Calculated properties

Co3GaTi2 (P-3m1) by DFT (PBEsol) => density of states within about 0.4 eV of the Fermi level 0.686 states/eV per atom, spin polarisation near the Fermi level 29.74 %, shear modulus (Hill average) 91.62 GPa, Young's modulus (Hill average) 237.7 GPa, elastic constant C11 328.9 GPa, elastic constant C12 136.2 GPa
AsSc3Te3 (010) surface (P2_1/m), 7.9 Å film by r2SCAN meta-GGA => ionization potential 5.12 eV
AlCuNi2 (100) surface (I-4m2), 3.6 Å film by optB88-vdW => density of states within about 0.2 eV of the Fermi level 0.841 states/eV per atom
2H-CdI2, freestanding sheet, 3 layers by PBE0@PBE => calculated band gap 3.98 eV [measured: CdI2 (P-3m1): band gap = 3.48 eV (an indirect gap, at 77 K, by optical absorption, on a single crystal)]
YPt2Ge2 (P4/nmm), neutral C interstitial, 30-atom cell by r2SCAN meta-GGA => density of states within about 0.4 eV of the Fermi level 0.407 states/eV per atom
BiSb2Te3 (P-3m1), selenium-on-tellurium substitution (next to 3 Sb), 1 in 24 by HSE06+D3(BJ) => substitution energy -0.10 eV
AuGe5Y8 (I-4), neutral yttrium vacancy defect (next to 1 Au and 2 Ge), 28-atom cell by HSE06 hybrid DFT => density of states within about 0.4 eV of the Fermi level 0.370 states/eV per atom
Al (I4/mmm), substitutional gold, 1 in 36 by r2SCAN meta-GGA => density of states within about 0.4 eV of the Fermi level 0.351 states/eV per atom
MnFe2Ni (I4/mmm) by r2SCAN meta-GGA => density of states within about 0.2 eV of the Fermi level 0.692 states/eV per atom, mean Fermi velocity 3.484 10⁵ m/s, spin polarisation near the Fermi level -43.04 %, largest spin moment on one atom 3.289 μB
Co6IrNi5 (001) surface (Immm), 5.2 Å film by DFT-LDA => calculated band gap 0.00 eV
CuS8Sc5 (F-43m), neutral sulfur vacancy defect (next to 4 Sc), 28-atom cell, from the pure elements by r2SCAN meta-GGA => formation energy 4.78 eV
BNi6Si2 (P31m), neutral nickel vacancy defect (13-fold site), 27-atom cell by MS-B86bl => density of states within about 0.4 eV of the Fermi level 0.465 states/eV per atom
CaGa2N4Si (I-42m), neutral nitrogen self-interstitial, 32-atom cell, from the pure elements by HSE06 hybrid DFT => formation energy 3.83 eV
Cu8Ir (I4/mmm) by vdW-DF2 => volume 13.4 Å³/atom
Au5Pd7 (C2/m) by DFT (PBEsol) (remark: without LO-TO splitting) => highest zone-center phonon 201 cm-1
MgZrNi2 (Fm-3m), (110) surface, 8.7 Å film by DFT (PBEsol) => work function 3.91 eV
N4Ti3V2 (C2/m) by vdW-DF3-opt1 (remark: doubtful: it includes the strain energy of another functional's geometry) => formation energy -1.71 eV/atom
AuCuSn (100) surface (I4/mmm), 6.1 Å film by DFT-LDA => calculated band gap 0.00 eV
Hf5O6Zr (P-6) by optB86b-vdW (remark: doubtful: it includes the strain energy of another functional's geometry) => formation energy -2.86 eV/atom
Ca3RhSr (P-1), neutral calcium vacancy defect (10-fold site), 30-atom cell, from the pure elements by DFT (PBEsol) => formation energy 1.61 eV
InAlTe2 (R3m) by DFT (PBEsol) => bulk modulus 41 GPa
Au2InSn (R3m) by HSE06 hybrid DFT (remark: doubtful: it includes the strain energy of another functional's geometry) => formation energy -0.08 eV/atom
MgPdF4 (Cmmm) by r2SCAN meta-GGA => density of states within about 0.2 eV of the Fermi level 0.856 states/eV per atom
AsGa2In2P3 (P1), neutral gallium on the indium site (site 1 of 4), 32-atom cell by r2SCAN meta-GGA => mean outward shift of the defect site's first shell of neighbours -0.127 Å, largest shift of a host atom 0.144 Å
CdMgS2 (010) surface (Pna2_1), 4.1 Å film by DFT (PBEsol) => surface energy 0.44 J/m2
Sb2TeZn (R3m) by HSE06+D3(BJ) => calculated widest gap near the Fermi level 0.333 eV, calculated gap between filled and empty levels 0.333 eV
BaGa (I4/mmm), neutral carbon interstitial defect, 64-atom cell by SOGGA11 => density of states within about 0.4 eV of the Fermi level 0.705 states/eV per atom
AlAu2 (100) surface (Pnma), 10.2 Å film by r2SCAN meta-GGA (remark: doubtful: it includes the strain energy of another functional's geometry) => surface energy 1.16 J/m2
AuCuS4 (P2/c) by HSE06 hybrid DFT => volume 19.2 Å³/atom
NbSi10W4 (I4/mmm), arsenic-on-silicon substitution (site 3 of 5), 10% As by LAK => density of states within about 0.4 eV of the Fermi level 0.199 states/eV per atom
N3Sc2Ti2 (P-1), phosphorus-on-nitrogen substitution (next to 3 Sc and 3 Ti), 1 in 15 by GAM => density of states within about 0.4 eV of the Fermi level 0.412 states/eV per atom
Cd5MgTe6 (R3), indium-on-cadmium substitution (site 1 of 3), 1 in 10 by TASK => calculated widest gap near the Fermi level 1.743 eV, calculated gap between filled and empty levels 0.000 eV